Computed values

Within r2SCAN+rVV10, WOI3 (P4_2/mnm, tetragonal) is found to have a cell volume per atom of 29.3 Å³ per atom.

Within DFT-r2SCAN, AcNb4O6 (P4/mmm) is found to have a cell volume per atom of 12.9 Å³ per atom.

titanium vanadium hydride (Ti2V4H13) (Amm2, orthorhombic) was studied in DFT-r2SCAN, where its cell volume per atom equals 6.4 Å³ per atom.

half-Heusler LiAlSi was studied in DFT-r2SCAN, where its cell volume per atom equals 17.3 Å³ per atom. Experiment gives it a volume of 17.38 Å³/atom (diffraction).